Formula  Space group  Case  Theory  Remark  Result  measured
monoclinic NaTaOCl4  C2  (100)-plane biaxial strain: -2.4%, cell clamped out of plane  MACE-MPA-0+D3(BJ) (machine-learned potential)  -  frequency of the lowest Γ-point optical mode (negative values denote imaginary frequencies) -50.70 cm⁻¹  -
monoclinic ordered MgSe1.5S0.5  Pm  -  r²SCAN  -  ρ_calc 3.702 g/cc; average distance from each atom to its closest neighbor 2.419 Å; lattice constant a 5.398 Å; lattice parameter b 4.121 Å; c 6.784 Å; angle between the a and c axes of the conventional cell 109.3 °  -
tetragonal Cu4Sn  I4/m  biaxially strained by -0.8% in the (001) plane  GGA-PBEsol  without LO-TO splitting  ω_max(Γ) 206 cm⁻¹  -
GdIr2Ga2  I4/mmm  -  PBEsol+U+SOC  -  N(E) within ~0.2 eV of EF 0.502 states/eV per atom; largest atomic spin magnetic moment 6.885 μ_B; maximum absolute site-resolved orbital moment m_orb 0.007 μ_B  -
orthorhombic ordered Cd0.5Zn0.5Se0.5Te0.5  Pmm2  biaxially strained by +1% in the (001) plane  HSE  -  computed minimum direct band gap 1.468 eV  -
tetragonal ordered Cs1.5Rb0.5N3I  P4  -  HSE  -  computed bandgap energy 5.3 eV  -
zincblende zinc(II) sulfide  F-43m  biaxially strained by -3% in the (111) plane  GGA-PBEsol  without LO-TO splitting  ω_max(Γ) 297 cm⁻¹  unstrained ZnS (F-43m): highest zone-centre phonon = 277 cm⁻¹ (Raman scattering at room temperature)
orthorhombic Cs2KNaOAt2  Immm  -  PET-MAD-S 1.6 (machine-learned potential)  -  B0 11 GPa  -